DFT results

[MACE-MPA-0 (machine-learned potential)] YAlO3 (R32), +2.4% uniaxial strain along [1-100]: volume = 11.8 Å³/atom [experiment: unstrained YAlO3 (P63/mmc): volume 12.34 Å³/atom (diffraction)]
[PBE+D3(BJ)] YBiTe3 (R3m): calculated band gap = 0.84 eV
[r2SCAN+rVV10] C1 Hf2 N2 V1 (P3m1): density of states within about 0.2 eV of the Fermi level = 0.376 states/eV per atom
[DFT (LDA)] K1 La1 O2 (R-3m), (10-10) in-plane biaxial strain of +1.2%: strain normal to the (10-10) plane = -0.707 %
[PBE+D3] Ge3 N8 Si3 (Cc): calculated smallest direct gap = 3.223 eV
[DFT-PBE] geversite (platinum diantimonide), (001) in-plane biaxial strain of +2%: volume = 24.1 Å³/atom [experiment: unstrained PtSb2 (Pa-3): volume 22.28 Å³/atom (diffraction)]
[DFT (LDA)] TiSnSSe3, sheet, +3% uniaxial strain along a shortest lattice vector: density of states within about 0.2 eV of the Fermi level = 0.242 states/eV per atom, energy relative to the unstrained cell = 6.155 meV/atom, uniaxial stress, positive in tension = 1.539 N/m
[PET-OMAD-S (machine-learned potential)] B1 Ga1 Ti2 (P6_3/mmc): lowest optical phonon at the zone centre (negative if imaginary) = 85.92 cm⁻¹
[PET-OMat-S (machine-learned potential)] Ti3W3C5 (Cm): bulk modulus = 222 GPa
[DFT-PBEsol] titanium(IV) oxide (P3_121), (0001) in-plane biaxial strain of +2.4%: lattice constant a = 5.849 Å, lattice constant c = 6.073 Å, density = 2.211 g/cm³, mean distance to the nearest neighbour = 1.814 Å, shortest distance from Ti to its first shell of neighbours = 1.814 Å, longest distance from Ti to its first shell of neighbours = 1.815 Å [experiment: unstrained TiO2 (phase not stated): density 4.17 g/cm³]
[SevenNet-0 (machine-learned potential)] Co2 Mo1 Ti3 (Fmm2) (remark: without LO-TO splitting): highest zone-center phonon = 255 cm-1
[optB88-vdW] N5 Nb2 Ta3 (Amm2), (001)-plane biaxial strain: +1%, cell clamped out of plane: density of states within about 0.2 eV of the Fermi level = 0.058 states/eV per atom
[DFT-PBEsol] aluminium tribromide, free-standing 2D crystal: lowest optical phonon at the zone centre (negative if imaginary) = 66.87 cm⁻¹
[DFT-PBE] molybdenum monoarsenide (P6_3/mmc), at the lattice parameters of CrAs: density of states within about 0.2 eV of the Fermi level = 1.141 states/eV per atom, mean Fermi velocity = 3.208 10⁵ m/s
[DFT (LDA)] Mo1 Re1 S2 Se2 (P-6m2), (0001) in-plane biaxial strain of -1%: density of states within about 0.2 eV of the Fermi level = 0.406 states/eV per atom
[DFT-r2SCAN] Ag2 Ni1 Sn1 (Pmm2) (remark: doubtful: it includes the strain energy of another functional's geometry): formation energy = 0.11 eV/atom
[SevenNet-0 (machine-learned potential)] Ba4CaO5 (I4/mmm) (remark: without LO-TO splitting): highest zone-center phonon = 432 cm-1
[SevenNet-0+D3(BJ) (machine-learned potential)] Al2 La1 O6 Y1 (R32): lowest optical phonon at the zone centre (negative if imaginary) = -91.24 cm⁻¹
[PET-OMat-S (machine-learned potential)] Al2 Ni9 Pd1 (P4/mmm): volume = 11.5 Å³/atom
[AM05] B20 manganese silicide (P2_13), +3% [110] uniaxial strain: density of states within about 0.2 eV of the Fermi level = 0.751 states/eV per atom, spin polarisation near the Fermi level = -36.08 %, largest spin moment on one atom = 0.980 μB [experiment: unstrained MnSi (cubic B20, P213): ordered moment 0.4 μB (for Mn, 0 K)]
[AM05] Sc2InGaS6 (P-3m1): volume = 22.3 Å³/atom
[DFT (LDA)] Au1 Cd1 Sb1 (P4/nmm), 2 GPa: change in volume = -2.510 %
[PET-OMat-S (machine-learned potential)] Zr2Rh (I4/mcm), -1.5% biaxial strain in the (001) plane: volume = 19.9 Å³/atom
[DFT-PBE] Al2 Ga1 In1 O6 (R3), (0001) in-plane biaxial strain of +1%: energy relative to the unstrained cell = 2.612 meV/atom, mean in-plane stress, positive in tension = 4.438 GPa